Simulation summary

1. MnPt₂Al (Cmmm): PBEsol+SOC (remark: not the ground state) magnetization M 1.01 μB/atom
2. L10 NiFe (P4/mmm): DFT (PBEsol) lowest optical phonon frequency at Γ (imaginary shown as negative) 213.5 cm^-1
3. CaLaCo₂Si₄ (Amm2): HSE06 hybrid DFT cell volume per atom 17.1 Å³ per atom
4. Cu₅PO₄Te (P4/nmm): r2SCAN+D4 lowest optical phonon frequency at Γ (imaginary shown as negative) -51.67 cm^-1
5. BiTe2Br4 (P-1): DFT-LDA cell volume per atom 33.3 Å³ per atom
6. BeCaO₂ (I4̄2d), ε_biax = +1.5% in the (001) plane, all other strains zero: DFT (PBEsol) median of the optical transition energies 8.976 eV, strain energy Es 5.081 meV/atom, mean biaxial stress (tension positive) 5.648 GPa
7. CsRbO2 (C2221), C2 order with 75% unlike pairs: TPSS (remark: doubtful: it includes the strain energy of another functional's geometry) energy per atom referenced to the C2/c atomic arrangement 0.385 meV/atom
8. Cs₄HClBr₂ (P2/m): DFT (PBEsol) cell length a 8.483 Å, lattice parameter b 4.900 Å, length of lattice vector c 8.522 Å, ρ 3.615 g/cm^3, average nearest-neighbor distance 3.400 Å, lattice angle β of the conventional cell 109.3 °
9. Sr₂Cu₂SiGe₅ (Amm2): r2SCAN meta-GGA cell volume per atom 19.6 Å³ per atom
10. CoCu2In4 (R-3m): HISS magnetization M 0.21 μB/atom
11. Mg₂CuAs₂O₈ (P1̄): PET-OMat-S (machine-learned potential) cell volume per atom 12.6 Å³ per atom
12. Sr₂FeCuO₄ (C2/m), at 1.5 gigapascals: HSE06 hybrid DFT calculated lowest direct bandgap 2.685 eV, maximum local spin moment 2.643 μB
13. Te (P3₁21), under +5.4% shear between [112̄0] and [11̄00]: r2SCAN meta-GGA strain energy Es 2.537 meV/atom, shear stress σs 0.409 GPa
14. MnFePdNi₅ (P4/mmm): DFT (PBEsol) ρ 9.352 g/cm^3, average nearest-neighbor distance 2.497 Å, cell length a 3.578 Å, length of lattice vector c 7.083 Å, average Pd-site bond length (12 nearest neighbors) 2.543 Å
15. Zr₄RhPdP₂ (Pm): PET-OMat-S (machine-learned potential) cell volume per atom 18.1 Å³ per atom
16. C₂N₂Se (Cmce), at 8 gigapascals: rVV10 cell volume per atom 15.2 Å³ per atom [expt.: C2N2Se (Pbca) at ambient pressure: volume 18.94 Å³/atom (200 K, diffraction)]
17. Hg3S2Te (Cm): DFT (PBEsol) (remark: doubtful: it relaxed to a cell whose proportions differ from the given one's by over 8%) calculated energy band gap 0.00 eV
18. In₂Au₄BiSb (Amm2), -1.6% axial strain in the [010] direction: r2SCAN meta-GGA D(E) averaged from about 0.4 eV below to about 0.4 eV above EF 0.367 states/eV per atom, longitudinal stress in uniaxial tension (+) or compression (−) -0.758 GPa
19. MnFe₅Ga₄ (P4/mmm): HSE06 hybrid DFT (remark: doubtful: the cell isn't fully relaxed) magnetization M 1.83 μB/atom
20. CuAuAl2Se4 (I-4), at 2 GPa: r2SCAN meta-GGA average electron effective mass 0.14 m₀
21. MgLu2S3 (P-3m1): HSE03 lowest optical phonon frequency at Γ (imaginary shown as negative) 91.61 cm^-1
22. HfNbSe₄ (P3̄m1): r2SCAN+rVV10 bulk modulus B0 39 GPa
23. Y₂MnCo₃ (R3̄m): DFT-LDA calculated energy band gap 0.00 eV
24. ZrB₁₂ (Fm3̄m), ε_biax = +2.4% in the (111) plane, all other strains zero: HSE06 hybrid DFT lowest optical phonon frequency at Γ (imaginary shown as negative) 183.6 cm^-1
25. Zr3Ru2Cu (Cmmm): PET-OMat-S (machine-learned potential) cell volume per atom 17.5 Å³ per atom
26. Ga₆PAs₅ (Cm), biaxially strained by -3% in the (010) plane: DFT (PBEsol) calculated lowest direct bandgap 0.657 eV
27. Hf2ZrCr3N6 (P-62m): DFT-LDA (remark: doubtful: the average over energy may be far from the value at the Fermi level itself, and can even change the other way) D(E) averaged from about 0.4 eV below to about 0.4 eV above EF 0.600 states/eV per atom
28. TiPt₃Li₂ (Cmmm): PET-OMAD-S (machine-learned potential) bulk modulus B0 139 GPa
29. Cs₂Zn₂SbP (Pmma): HSE06 hybrid DFT (remark: doubtful: it includes the strain energy of another functional's geometry) energy per atom referenced to the P6̄m2-ordered phase with 0% unlike pairs -36.40 meV/atom
30. Mo₄IrRhCu₂ (P4/mmm), biaxially strained by -3% in the (001) plane: r2SCAN meta-GGA cell length a 3.604 Å, length of lattice vector c 8.429 Å, ρ 12.22 g/cm^3, average nearest-neighbor distance 2.549 Å, shortest Rh nearest-neighbour distance 2.549 Å, distance from rhodium to the furthest atom in its first coordination sphere 2.772 Å
31. InGeP (P3m1), lattice parameters set to AlGeP values: HSE06+BSE median of the optical transition energies 4.328 eV
32. CdMnS2 (Cm), -1% biaxial strain in the (100) plane: DFT (PBEsol) maximum local spin moment 4.073 μB, strain energy Es 1.381 meV/atom, mean biaxial stress (tension positive) -0.934 GPa